Calculated properties

Compound  Symmetry  System  Functional  Volume [Å³/atom]  experimental value
hexagonal GaTe  P6_3/mmc  -1.2% uniaxial strain along [1-100]  HSE06+D3  31  unstrained GaTe (C2/m): volume = 29.94 Å³/atom (diffraction)